Calculated properties

AlGa3P4 (space group Amm2, orthorhombic)
functional: r2SCAN+D3(BJ)
calculated band gap: 1.35 eV

ScInN2 (space group P-4m2)
functional: PBE0
calculated band gap: 3.02 eV

NaLiScMnSe4 (space group P2/m, monoclinic)
functional: DFT-HSE06
calculated band gap: 0.00 eV

YInO3 (space group Pnma, orthorhombic), under +1.5% shear between [001] and [010]
functional: HISS
calculated band gap: 5.19 eV
experiment: unstrained YInO3 (P63cm): band gap 3.8 eV (powder, diffuse reflectance edge)

TiSTe (space group P-3m1), -4.5% biaxial strain in the (0001) plane
functional: HSEsol
calculated band gap: 0.00 eV

Au2GeO3 (space group Cc, monoclinic)
functional: PBE0
calculated band gap: 2.34 eV

KInTe2 (space group I-4m2, tetragonal)
functional: GW (G0W0 from HSE06)
calculated band gap: 1.82 eV

HfTiMoNi (space group P4mm, tetragonal)
functional: DFT-PBEsol
calculated band gap: 0.00 eV